Relaxed structures from a DFT study of interstitial Pd in BN (F-43m)

They can include metastable forms and reference structures, such as a clean host or a free molecule. Learned potentials proposed many of the starting structures, and made any amorphous part.

A periodic cell (B64N64Pd, charge -1, net moment 1 μB), relaxed in r2SCAN with forces of up to 0.36 eV/Å left:
129
Lattice="-7.2194 0 7.2194 0 7.2194 7.2194 -7.2194 7.2194 0" pbc="T T T"
B -3.602 3.58 0.053
B -5.465 5.419 0.06
B -1.803 3.594 1.842
B -3.618 5.41 1.837
B -5.431 7.223 1.827
B -7.23 9.02 1.816
N -2.715 2.694 2.72
N -4.527 4.506 2.716
N -6.332 6.314 2.713
N -8.135 8.112 2.71
B -3.621 3.6 3.614
B -5.431 5.408 3.614
B -1.808 5.413 3.614
B -7.238 7.21 3.617
B -3.616 7.222 3.614
B -9.038 9.008 3.617
B -5.421 9.024 3.615
B -7.221 10.828 3.615
N -4.527 2.702 4.51
N -6.327 4.501 4.508
N -2.716 4.508 4.511
N -8.137 6.293 4.514
N -4.522 6.314 4.51
N -9.956 8.114 4.513
N -6.328 8.117 4.51
N -8.13 9.92 4.51
B -3.631 1.795 5.419
B -8.953 3.529 5.428
B -5.429 3.601 5.416
B -1.811 3.603 5.41
B -7.232 5.398 5.42
B -3.619 5.412 5.412
B -0.007 5.423 5.419
B -9.059 7.197 5.43
B -5.426 7.217 5.412
B -1.808 7.22 5.417
B -7.228 9.019 5.413
B -3.606 9.019 5.422
B -10.619 5.215 6.171
N -6.324 2.702 6.325
N -8.103 4.495 6.332
N -4.522 4.507 6.308
N -6.329 6.312 6.306
N -2.716 6.315 6.309
N -11.754 8.131 6.331
N -8.133 8.117 6.305
N -4.52 8.121 6.307
N -9.938 9.921 6.306
N -6.323 9.926 6.304
N -8.127 11.73 6.307
N -9.878 6.416 6.517
B -5.426 1.806 7.226
B -7.219 3.605 7.227
B -3.619 3.6 7.209
B -5.431 5.411 7.208
B -1.806 5.412 7.208
B -7.233 7.212 7.211
B -3.62 7.223 7.209
B -0.015 7.217 7.225
B -9.036 9.017 7.208
B -5.419 9.026 7.212
B -1.813 9.012 7.227
B -7.223 10.829 7.21
B -9.008 5.393 7.265
B -10.846 7.262 7.278
N -8.128 2.7 8.134
N -6.333 4.507 8.108
N -8.117 6.307 8.133
N -4.531 6.325 8.088
N -13.549 8.12 8.132
N -9.94 8.136 8.136
N -6.334 8.126 8.092
N -2.715 8.124 8.11
N -11.744 9.916 8.108
N -8.123 9.915 8.091
N -4.516 9.906 8.136
N -9.925 11.72 8.087
N -6.343 11.733 8.135
N -8.125 13.535 8.109
N -9.92 4.493 8.2
N -11.753 6.327 8.161
B -5.426 3.608 8.999
B -7.242 5.417 9.005
B -3.62 5.413 8.966
B -9.031 7.215 9.021
B -5.439 7.234 8.989
B -1.817 7.216 9
B -10.834 9.007 9.004
B -7.227 9.02 9.004
B -3.624 9.031 9.009
B -9.015 10.81 8.986
B -5.424 10.823 9.023
B -7.217 12.625 9.007
N -9.915 9.851 9.846
N -11.757 11.722 9.812
N -8.065 11.712 9.85
N -9.927 13.546 9.834
N -8.123 4.508 9.937
N -9.933 6.318 9.936
N -6.393 6.335 9.853
N -11.741 8.122 9.932
N -8.132 8.115 9.906
N -4.537 8.18 9.857
N -13.542 9.925 9.929
N -6.323 9.923 9.906
B -5.548 5.51 10.789
B -7.247 7.241 10.815
B -3.701 7.313 10.792
B -9.005 9 10.816
B -5.444 9.037 10.816
B -10.741 10.694 10.781
B -7.21 10.801 10.815
B -8.934 12.547 10.783
N -4.868 6.672 11.538
N -9.549 11.346 11.502
N -8.13 6.322 11.728
N -9.926 8.118 11.728
N -6.39 8.182 11.734
N -11.72 9.914 11.731
N -8.058 9.851 11.736
N -13.553 11.748 11.73
Pd -10.886 12.539 11.674
B -5.502 7.298 12.639
B -7.225 9.019 12.635
B -12.623 10.851 12.649
N -8.13 8.117 13.544
N -13.557 13.546 13.549
N -9.923 9.899 13.552
N -11.829 11.674 13.747

A periodic cell (B64N64Pd, charge -2), relaxed in r2SCAN with forces of up to 0.41 eV/Å left:
129
Lattice="-7.2194 0 7.2194 0 7.2194 7.2194 -7.2194 7.2194 0" pbc="T T T"
B -1.809 1.803 0.01
B -3.616 3.613 0.009
B -3.615 1.816 1.804
B -1.81 3.612 1.82
B -5.405 3.656 1.822
B -7.192 5.424 1.825
B -3.606 5.419 1.833
B -9.024 7.218 1.805
B -5.416 7.215 1.832
B -7.225 9.019 1.822
N -2.711 2.709 2.712
N -4.487 4.513 2.749
N -8.13 8.123 2.714
N -6.332 6.35 2.754
B -3.6 0.011 3.61
B -5.428 1.824 3.606
B -3.628 3.618 3.609
B -9.023 5.409 3.619
B -5.42 5.42 3.624
B -1.803 5.407 3.634
B -7.218 7.217 3.622
B -3.615 7.208 3.633
B -9.024 9.033 3.622
B -5.416 9.009 3.626
N -4.527 2.706 4.516
N -6.325 4.512 4.525
N -2.768 4.502 4.481
N -8.13 6.315 4.523
N -4.526 6.313 4.526
N -9.928 8.125 4.517
N -6.332 8.084 4.488
N -8.138 9.946 4.534
B -5.369 0.055 5.421
B -7.222 1.805 5.42
B -1.997 3.542 5.416
B -9.03 3.607 5.424
B -5.424 3.608 5.423
B -10.827 5.416 5.425
B -7.226 5.416 5.425
B -3.635 5.419 5.423
B -9.024 7.221 5.431
B -5.42 7.217 5.422
B -1.804 7.207 5.434
B -10.86 9.003 5.433
B -7.193 9.013 5.416
B -3.606 9.008 5.423
N -6.1 9.719 6.091
B -7.519 11.948 6.12
N -6.324 2.705 6.33
N -8.127 4.51 6.328
N -4.529 4.507 6.333
N -9.928 6.316 6.327
N -6.326 6.314 6.326
N -2.77 6.358 6.337
N -11.726 8.134 6.326
N -8.133 8.108 6.335
N -4.486 8.089 6.327
N -10.025 9.847 6.34
N -8.758 11.68 6.379
B -7.225 3.609 7.232
B -9.03 5.416 7.234
B -5.424 5.419 7.233
B -14.431 7.221 7.217
B -10.834 7.215 7.245
B -7.229 7.225 7.233
B -3.628 7.232 7.221
B -12.643 9.016 7.237
B -5.406 9.02 7.186
B -1.996 5.424 7.298
B -12.59 5.456 7.27
B -9.076 8.974 7.287
Pd -7.202 10.71 7.331
B -10.873 10.803 7.257
N -8.125 2.707 8.132
N -9.926 4.515 8.136
N -6.325 4.509 8.134
N -8.131 6.313 8.137
N -4.527 6.323 8.134
N -11.69 6.351 8.142
N -13.544 8.119 8.14
N -9.982 8.065 8.147
N -6.332 8.117 8.123
N -2.711 8.125 8.129
N -4.504 9.937 8.123
N -8.135 13.523 8.11
N -11.762 9.908 8.151
N -10.026 11.719 8.211
N -6.107 11.963 8.333
N -8.391 9.675 8.387
B -7.222 5.421 9.036
B -5.428 7.234 9.017
B -12.644 10.824 9.046
B -9.039 7.206 9.056
B -10.85 9.001 9.059
B -7.277 8.999 9.062
B -9.075 10.774 9.087
B -10.861 12.628 9.057
N -8.122 4.515 9.938
N -6.311 6.328 9.917
N -11.742 8.11 9.949
N -4.516 8.133 9.925
N -13.545 9.919 9.941
N -6.33 9.936 9.94
N -11.728 11.733 9.926
N -8.131 11.723 9.947
N -9.928 13.54 9.932
N -9.926 6.306 9.955
N -8.128 8.078 9.981
N -9.982 9.911 9.994
B -5.372 5.42 10.789
B -7.23 7.233 10.828
B -14.433 10.844 10.841
B -10.833 10.814 10.846
B -7.229 10.828 10.835
B -9.039 9.005 10.855
N -13.43 11.743 11.627
N -8.105 6.36 11.7
N -6.311 8.142 11.73
N -11.689 9.916 11.706
N -8.13 9.921 11.745
N -9.928 11.731 11.742
N -11.706 13.555 11.723
N -9.927 8.103 11.752
B -6.947 5.651 12.418
B -12.59 10.789 12.605
N -8.122 8.121 13.544
N -9.926 9.923 13.544
N -11.72 11.735 13.542
N -13.425 13.656 13.533

A periodic cell (B64N64Pd, charge +2), relaxed in r2SCAN with forces of up to 0.35 eV/Å left:
129
Lattice="-7.2194 0 7.2194 0 7.2194 7.2194 -7.2194 7.2194 0" pbc="T T T"
B -1.763 1.76 0.01
B -3.43 3.393 0.231
B -8.988 7.2 1.787
N -2.686 2.693 2.698
N -4.513 4.493 2.704
N -6.28 6.286 2.654
N -8.095 8.108 2.683
B -3.575 0.036 3.556
B -5.404 1.788 3.624
B -7.211 3.586 3.627
B -3.595 3.608 3.603
B -8.976 5.428 3.568
B -5.397 5.394 3.595
B -7.19 7.198 3.568
B -9.001 9.019 3.586
B -5.415 8.98 3.566
N -4.493 2.709 4.497
N -6.308 4.503 4.502
N -2.69 4.506 4.498
N -8.091 6.312 4.483
N -4.501 6.303 4.497
N -9.896 8.13 4.483
N -6.306 8.091 4.48
N -8.109 9.913 4.487
B -10.585 5.725 5.191
B -5.659 10.596 5.202
B -5.401 0.086 5.373
B -7.209 1.809 5.415
B -3.583 1.835 5.389
B -8.99 3.598 5.433
B -5.398 3.61 5.405
B -1.791 3.608 5.395
B -7.196 5.406 5.403
B -3.595 5.404 5.403
B -5.401 7.193 5.398
B -1.795 7.205 5.414
B -8.954 7.261 5.376
B -7.236 8.967 5.379
B -3.603 8.972 5.418
N -6.306 2.713 6.307
N -8.111 4.51 6.31
N -4.496 4.508 6.305
N -6.304 6.306 6.304
N -2.69 6.299 6.31
N -9.862 6.379 6.296
N -8.102 8.114 6.303
N -4.503 8.095 6.311
N -11.695 8.172 6.285
N -9.902 9.933 6.298
N -6.35 9.858 6.3
N -8.097 11.715 6.311
B -7.225 0.04 7.209
B -5.396 1.831 7.206
B -7.201 3.608 7.216
B -8.989 5.411 7.214
B -5.399 5.404 7.208
B -12.545 5.962 7.183
B -7.204 7.202 7.213
B -3.589 7.191 7.214
B -10.741 7.35 7.205
B -9.012 9.026 7.214
B -5.402 8.967 7.223
B -7.299 10.725 7.211
B -10.812 10.83 7.206
B -9.005 12.619 7.209
N -5.382 11.966 7.679
N -8.106 2.7 8.115
N -9.901 4.502 8.136
N -6.303 4.508 8.114
N -8.112 6.311 8.114
N -4.497 6.304 8.114
N -11.588 6.547 8.113
N -13.522 8.143 8.108
N -6.31 8.099 8.121
N -2.678 8.088 8.12
N -9.874 8.168 8.115
N -11.713 9.932 8.114
N -8.151 9.877 8.124
N -9.909 11.723 8.114
N -8.085 13.511 8.1
N -4.491 9.828 8.175
N -6.482 11.447 8.236
B -7.205 1.804 9.009
B -8.987 3.598 9.042
B -5.405 3.605 9.008
B -10.834 5.427 9.009
B -7.207 5.408 9.014
B -9.011 7.22 9.025
B -5.402 7.199 9.018
B -12.599 7.276 9.022
B -10.809 9.037 9.02
B -7.221 8.988 9.038
B -9.029 10.81 9.022
B -10.811 12.626 9.006
B -7.235 12.589 9.033
B -3.581 8.961 9.051
B -5.426 10.712 9.112
N -8.113 4.509 9.915
N -9.916 6.313 9.92
N -6.306 6.307 9.923
N -11.713 8.131 9.925
N -8.118 8.105 9.934
N -4.496 8.102 9.923
N -13.528 9.919 9.909
N -9.923 9.928 9.935
N -11.719 11.728 9.918
N -8.125 11.707 9.934
N -9.9 13.53 9.907
N -6.319 9.856 9.98
B -7.242 3.598 10.782
B -9.017 5.413 10.825
B -5.401 5.41 10.796
B -10.817 7.207 10.826
B -7.211 7.213 10.83
B -9.02 9.013 10.836
B -10.834 10.822 10.798
N -8.107 6.309 11.732
N -9.917 8.109 11.732
N -6.307 8.135 11.718
N -11.742 9.878 11.696
N -8.124 9.921 11.741
N -13.555 11.721 11.697
N -9.917 11.743 11.73
N -11.708 13.585 11.689
B -14.431 12.636 12.637
Pd -11.576 11.603 13.328
N -8.115 8.121 13.532
N -13.543 13.666 13.475
N -9.89 9.874 13.557

A periodic cell (B64N64Pd, charge -1, net moment 1 μB), relaxed in r2SCAN with forces of up to 0.78 eV/Å left:
129
Lattice="-7.2194 0 7.2194 0 7.2194 7.2194 -7.2194 7.2194 0" pbc="T T T"
B -1.807 1.803 0.011
B -1.807 0 1.808
B -3.611 1.815 1.807
B -5.397 3.643 1.828
B -1.807 3.611 1.818
B -7.205 5.428 1.831
B -3.602 5.415 1.832
B -5.418 7.217 1.827
B -7.225 9.021 1.82
N -2.71 2.71 2.714
N -4.497 4.513 2.739
N -6.328 6.338 2.741
N -8.128 8.122 2.715
B -3.6 0.014 3.611
B -5.427 1.819 3.611
B -1.806 1.814 3.62
B -7.231 3.61 3.621
B -3.633 3.615 3.606
B -9.025 5.419 3.622
B -5.423 5.414 3.626
B -1.8 5.403 3.635
B -7.221 7.215 3.618
B -3.613 7.207 3.633
B -5.41 9.013 3.616
N -4.528 2.705 4.516
N -6.328 4.512 4.526
N -2.771 4.5 4.481
N -8.128 6.323 4.525
N -4.526 6.311 4.523
N -9.928 8.13 4.519
N -6.322 8.087 4.487
N -8.134 9.95 4.536
B -5.369 0.052 5.421
B -7.221 1.805 5.421
B -2.01 3.54 5.408
B -9.028 3.611 5.425
B -5.426 3.607 5.425
B -10.818 5.426 5.422
B -7.227 5.419 5.427
B -3.639 5.416 5.425
B -9.022 7.232 5.431
B -5.417 7.212 5.422
B -1.801 7.204 5.438
B -10.866 9.001 5.432
B -7.184 9.01 5.384
B -3.598 9.008 5.419
N -6.064 9.753 6.071
B -7.534 11.909 6.123
N -6.326 2.705 6.331
N -8.126 4.513 6.329
N -4.532 4.507 6.335
N -9.923 6.325 6.329
N -6.325 6.319 6.327
N -2.769 6.354 6.337
N -11.729 8.131 6.329
N -8.124 8.133 6.341
N -4.485 8.09 6.323
N -10.03 9.848 6.342
N -8.764 11.668 6.394
B -10.825 3.615 7.225
B -7.225 3.611 7.233
B -9.026 5.419 7.233
B -5.426 5.42 7.236
B -14.432 7.22 7.217
B -10.837 7.213 7.242
B -7.227 7.228 7.235
B -3.627 7.231 7.224
B -12.646 9.017 7.237
B -5.378 9.017 7.184
B -2.002 5.431 7.304
B -12.583 5.456 7.252
B -9.103 8.979 7.288
Pd -7.2 10.612 7.29
B -10.88 10.807 7.262
N -8.124 2.707 8.132
N -9.923 4.516 8.134
N -6.325 4.512 8.136
N -11.699 6.34 8.148
N -8.13 6.318 8.138
N -4.53 6.329 8.135
N -13.546 8.117 8.139
N -6.333 8.131 8.122
N -2.71 8.124 8.129
N -4.5 9.937 8.121
N -8.135 13.514 8.108
N -9.98 8.067 8.157
N -11.764 9.909 8.153
N -10.031 11.726 8.217
N -6.141 11.917 8.293
N -8.411 9.711 8.417
B -7.221 5.423 9.036
B -5.428 7.239 9.021
B -12.645 10.828 9.045
B -3.648 5.418 9.06
B -9.038 7.201 9.06
B -10.855 9.006 9.063
B -7.278 8.998 9.088
B -9.107 10.794 9.114
N -8.121 4.515 9.938
N -6.311 6.332 9.919
N -11.742 8.106 9.948
N -4.515 8.136 9.926
N -13.544 9.92 9.94
N -6.332 9.935 9.941
N -11.729 11.738 9.927
N -8.135 11.728 9.945
N -9.929 13.545 9.933
N -9.926 6.303 9.958
N -8.13 8.077 9.983
N -9.989 9.915 10.002
B -7.209 3.628 10.835
B -5.369 5.428 10.785
B -7.227 7.228 10.834
B -10.833 10.823 10.845
B -9.042 9.006 10.861
N -13.424 11.746 11.626
N -8.101 6.347 11.711
N -6.311 8.137 11.733
N -11.679 9.917 11.697
N -8.131 9.922 11.745
N -9.926 11.737 11.741
N -11.705 13.558 11.724
N -9.923 8.1 11.754
B -6.947 5.63 12.437
B -12.556 10.808 12.572
N -8.121 8.119 13.545
N -9.923 9.923 13.542
N -11.715 11.74 13.535
N -13.428 13.644 13.537

A periodic cell (B64N64Pd, charge +1, net moment 1 μB), relaxed in r2SCAN with forces of up to 0.20 eV/Å left:
129
Lattice="-7.2194 0 7.2194 0 7.2194 7.2194 -7.2194 7.2194 0" pbc="T T T"
B -0.004 1.792 1.795
B -3.617 5.398 1.802
N -2.71 2.747 2.644
N -6.268 6.305 2.643
N -4.507 4.508 2.683
N -8.126 8.108 2.689
B -1.855 1.861 3.556
B -3.619 3.617 3.586
B -5.398 5.397 3.586
B -7.154 7.16 3.556
N -7.834 6.028 4.291
N -10.205 8.402 4.291
N -4.56 2.756 4.501
N -6.26 4.455 4.501
N -2.706 4.51 4.49
N -4.504 6.309 4.49
N -6.304 8.108 4.492
N -8.126 9.93 4.493
Pd -9.02 7.215 5.063
B -3.666 1.862 5.373
B -5.409 3.606 5.398
B -1.8 3.621 5.393
B -7.153 5.349 5.373
B -3.603 5.411 5.401
B -5.394 7.215 5.392
B -7.192 9.042 5.381
N -6.314 2.701 6.308
N -8.118 4.486 6.302
N -4.505 4.51 6.308
N -6.289 6.314 6.303
N -2.702 6.313 6.297
N -11.748 8.117 6.303
N -4.501 8.119 6.296
N -9.92 9.944 6.303
N -6.3 9.935 6.29
N -8.115 11.732 6.295
N -10.073 6.16 6.52
N -7.965 8.27 6.521
B -9.014 7.211 6.923
B -5.431 1.798 7.212
B -7.216 3.584 7.211
B -3.602 3.627 7.211
B -9.064 5.26 7.234
B -5.388 5.412 7.212
B -1.798 5.417 7.203
B -10.971 7.172 7.236
B -3.598 7.217 7.203
B -7.065 7.259 7.234
B -5.39 9.032 7.195
B -8.976 9.168 7.235
B -7.203 10.844 7.196
B -3.616 10.806 7.195
B -5.428 12.619 7.196
N -8.119 2.695 8.109
N -9.931 4.463 8.135
N -6.312 4.508 8.103
N -11.77 6.303 8.135
N -8.152 6.348 8.068
N -4.499 6.316 8.11
N -13.54 8.114 8.109
N -9.888 8.083 8.07
N -6.268 8.128 8.134
N -2.707 8.122 8.102
N -11.726 9.922 8.102
N -4.512 9.928 8.089
N -8.107 9.966 8.135
N -9.918 11.736 8.11
N -6.306 11.722 8.09
N -8.112 13.528 8.103
B -9.024 3.597 9.007
B -7.18 5.377 9.029
B -3.596 5.419 9.014
B -12.637 7.211 9.007
B -5.402 7.22 9.006
B -1.8 7.216 9.004
B -7.203 9.032 9.022
B -3.616 9.032 8.99
B -10.857 9.053 9.028
B -12.628 10.824 9.018
B -9.014 10.832 9.007
B -5.409 10.825 9
B -7.203 12.618 8.99
B -9.02 7.216 9.083
N -8.115 4.516 9.899
N -9.923 6.311 9.913
N -6.319 6.311 9.899
N -11.718 8.119 9.9
N -8.116 8.118 9.914
N -4.551 8.125 9.862
N -13.534 9.921 9.912
N -9.924 9.915 9.9
N -6.312 9.922 9.902
N -11.725 11.729 9.912
N -8.109 11.683 9.863
N -9.912 13.542 9.908
B -7.213 3.607 10.814
B -9.017 5.406 10.821
B -5.41 5.408 10.814
B -10.828 7.216 10.821
B -7.21 7.214 10.821
B -3.665 7.27 10.775
B -12.628 9.022 10.813
B -9.021 9.024 10.821
B -5.421 9.034 10.805
B -10.826 10.824 10.814
B -7.201 10.813 10.805
B -8.964 12.569 10.774
N -8.118 6.314 11.71
N -9.92 8.117 11.71
N -6.314 8.121 11.71
N -11.725 9.921 11.711
N -8.114 9.919 11.71
N -13.533 11.728 11.711
N -9.912 11.72 11.713
N -11.734 13.541 11.712
B -7.217 5.413 12.615
B -9.02 7.214 12.621
B -5.424 7.216 12.612
B -10.822 9.018 12.615
B -7.215 9.019 12.621
B -12.629 10.824 12.613
B -9.02 10.809 12.612
B -10.847 12.606 12.601
N -8.118 8.117 13.515
N -9.923 9.915 13.516
N -11.74 11.715 13.509
N -13.537 13.531 13.515
B -7.222 7.213 14.422
B -9.02 9.012 14.423

A periodic cell (B64N64Pd, charge +3, net moment 1 μB), relaxed in r2SCAN with forces of up to 0.48 eV/Å left:
129
Lattice="-7.2194 0 7.2194 0 7.2194 7.2194 -7.2194 7.2194 0" pbc="T T T"
B -1.755 1.759 0.014
B -3.394 3.374 0.246
B -3.57 1.741 1.834
B -8.986 7.205 1.789
N -2.682 2.692 2.699
N -4.511 4.495 2.679
N -6.286 6.29 2.667
N -8.095 8.108 2.688
B -3.567 0.041 3.551
B -5.398 1.793 3.619
B -7.213 3.591 3.632
B -3.584 3.604 3.605
B -8.977 5.436 3.571
B -5.399 5.399 3.599
B -7.194 7.203 3.579
B -3.598 7.206 3.61
B -8.996 9.019 3.59
B -5.419 8.979 3.567
N -4.489 2.711 4.494
N -6.304 4.503 4.5
N -2.688 4.506 4.499
N -8.094 6.313 4.487
N -4.499 6.3 4.498
N -9.893 8.131 4.485
N -6.306 8.091 4.485
N -8.106 9.912 4.492
B -10.574 5.737 5.175
B -5.661 10.584 5.202
B -5.393 0.105 5.349
B -7.206 1.815 5.412
B -3.577 1.835 5.392
B -8.983 3.6 5.435
B -5.394 3.61 5.406
B -7.193 5.407 5.404
B -3.594 5.402 5.407
B -5.402 7.189 5.402
B -1.794 7.205 5.414
B -8.955 7.26 5.378
B -7.24 8.959 5.38
B -3.602 8.969 5.419
B -9.011 10.823 5.397
N -6.301 2.712 6.307
N -8.106 4.509 6.312
N -4.495 4.505 6.307
N -6.304 6.303 6.307
N -2.687 6.3 6.311
N -9.871 6.371 6.301
N -8.107 8.11 6.307
N -4.5 8.095 6.312
N -11.693 8.166 6.288
N -9.901 9.931 6.302
N -6.355 9.851 6.304
N -8.089 11.713 6.321
B -7.227 0.052 7.207
B -5.393 1.831 7.208
B -7.194 3.606 7.218
B -8.98 5.41 7.213
B -5.396 5.403 7.211
B -12.56 6.017 7.168
B -7.202 7.199 7.213
B -3.589 7.189 7.217
B -10.748 7.331 7.21
B -9.022 9.017 7.215
B -5.403 8.962 7.22
B -7.317 10.697 7.211
B -10.811 10.83 7.208
B -9.006 12.618 7.212
N -5.609 11.985 7.464
N -8.1 2.699 8.119
N -9.895 4.502 8.137
N -6.302 4.508 8.115
N -8.109 6.308 8.114
N -4.495 6.303 8.117
N -11.612 6.49 8.133
N -13.519 8.139 8.111
N -6.309 8.1 8.121
N -2.675 8.091 8.119
N -9.886 8.153 8.119
N -11.713 9.931 8.114
N -8.155 9.87 8.131
N -9.907 11.723 8.116
N -8.078 13.511 8.1
N -4.489 9.851 8.169
N -6.468 11.463 8.268
B -5.402 3.606 9.008
B -10.808 5.422 9.027
B -7.201 5.408 9.016
B -9.009 7.215 9.024
B -5.398 7.201 9.017
B -12.612 7.273 9.039
B -14.421 9.023 9.015
B -10.815 9.035 9.021
B -7.222 8.983 9.038
B -9.036 10.811 9.027
B -10.809 12.625 9.007
B -8.974 3.593 9.05
B -5.396 10.693 9.132
B -7.25 12.612 9.06
N -8.106 4.508 9.918
N -9.914 6.309 9.922
N -6.301 6.308 9.923
N -11.715 8.126 9.927
N -8.119 8.104 9.933
N -4.492 8.108 9.92
N -13.526 9.919 9.912
N -9.925 9.925 9.936
N -11.719 11.729 9.92
N -8.128 11.71 9.94
N -9.896 13.533 9.907
N -6.317 9.869 9.97
B -7.238 3.594 10.786
B -9.012 5.41 10.827
B -5.398 5.411 10.795
B -7.209 7.214 10.825
B -9.02 9.014 10.836
B -10.838 10.82 10.797
N -8.106 6.309 11.729
N -9.917 8.108 11.733
N -6.306 8.148 11.704
N -11.742 9.878 11.701
N -8.123 9.925 11.74
N -13.545 11.721 11.706
N -9.926 11.741 11.74
N -11.704 13.589 11.687
B -7.213 5.42 12.626
Pd -11.55 11.596 13.344
N -13.539 13.699 13.44
N -8.114 8.126 13.53
N -9.888 9.877 13.558

A periodic cell (B64N64Pd, charge -1, net moment 1 μB), relaxed in r2SCAN with forces of up to 0.27 eV/Å left:
129
Lattice="-7.2194 0 7.2194 0 7.2194 7.2194 -7.2194 7.2194 0" pbc="T T T"
B -1.801 1.805 0.004
B -7.217 7.212 0.006
B -3.607 1.804 1.818
B -5.409 3.616 1.826
B -1.808 3.609 1.816
B -7.211 5.417 1.821
B -3.61 5.419 1.821
B -5.411 7.219 1.813
B -7.226 9.017 1.808
N -2.725 2.712 2.697
N -4.516 4.521 2.725
N -6.319 6.307 2.702
N -8.141 8.11 2.687
B -1.859 1.803 3.567
B -3.62 3.615 3.616
B -5.42 5.418 3.625
B -1.814 5.411 3.627
B -7.233 7.181 3.573
B -3.619 7.221 3.627
B -5.428 9.021 3.609
B -7.222 10.829 3.615
N -10.006 8.103 4.435
N -6.362 8.081 4.422
N -8.182 9.973 4.437
N -4.527 2.71 4.509
N -6.321 4.509 4.519
N -2.722 4.522 4.519
N -8.135 6.289 4.5
N -4.527 6.326 4.53
B -7.535 8.855 5.11
B -7.216 1.799 5.419
B -3.634 1.802 5.392
B -9.011 3.612 5.415
B -5.418 3.607 5.419
B -1.819 3.621 5.415
B -10.801 5.43 5.416
B -7.222 5.401 5.436
B -3.621 5.42 5.427
B -9.135 7.163 5.351
B -1.807 7.213 5.426
B -7.212 12.626 5.421
B -5.447 7.25 5.455
N -8.506 8.195 6.05
N -6.316 2.702 6.324
N -8.121 4.505 6.327
N -4.508 4.499 6.325
N -9.937 6.295 6.314
N -2.708 6.312 6.326
N -11.732 8.115 6.315
N -4.417 8.165 6.288
N -9.983 9.967 6.302
N -8.112 11.732 6.318
N -6.282 6.218 6.365
N -6.05 10.311 6.395
Pd -6.796 8.594 6.805
B -5.1 9.342 7.056
B -7.217 3.603 7.233
B -3.617 3.615 7.217
B -10.782 3.658 7.225
B -12.606 5.433 7.228
B -9.03 5.405 7.231
B -5.383 5.37 7.24
B -10.823 7.212 7.218
B -3.601 7.229 7.225
B -12.63 9.017 7.224
B -9.112 9.029 7.153
B -7.144 10.912 7.236
B -9.02 12.624 7.222
B -7.053 6.901 7.543
N -8.123 2.704 8.128
N -9.912 4.522 8.135
N -6.309 4.482 8.146
N -11.723 6.327 8.133
N -4.488 6.297 8.138
N -13.536 8.118 8.126
N -9.932 8.111 8.118
N -2.706 8.122 8.124
N -11.729 9.918 8.125
N -8.132 9.929 8.137
N -9.92 11.721 8.121
N -8.121 13.531 8.122
N -8.172 6.229 8.186
N -4.429 9.982 8.178
N -6.298 11.782 8.173
N -6.394 7.843 8.512
B -9.039 7.207 9.046
B -1.812 7.21 9.017
B -10.824 9.016 9.027
B -12.627 10.811 9.039
B -9.015 10.815 9.02
B -10.812 12.615 9.023
B -7.221 5.359 9.086
B -5.362 7.143 9.142
B -7.229 8.944 9.119
N -9.943 6.314 9.946
N -11.733 8.121 9.933
N -4.496 8.108 9.942
N -13.541 9.918 9.929
N -9.919 9.917 9.924
N -6.312 9.912 9.939
N -11.718 11.714 9.928
N -8.116 11.719 9.924
N -9.922 13.518 9.918
N -8.13 4.493 9.952
N -6.302 6.23 10.012
N -8.168 8.097 9.987
B -3.63 7.209 10.808
B -9.032 9.011 10.843
B -5.412 9.011 10.831
B -10.814 10.816 10.818
B -7.215 10.821 10.831
B -9.016 12.611 10.821
B -7.222 7.185 10.86
B -12.629 12.601 10.856
N -9.916 8.12 11.73
N -6.317 8.111 11.737
N -11.714 9.934 11.712
N -8.116 9.921 11.736
N -13.53 11.739 11.721
N -9.914 11.723 11.722
N -11.725 13.525 11.73
N -8.129 6.304 11.752
B -10.786 9.033 12.609
B -12.563 10.936 12.587
B -12.627 14.429 12.634
N -8.119 8.118 13.541
N -9.9 9.94 13.534
N -11.652 11.807 13.527
N -13.529 13.534 13.541
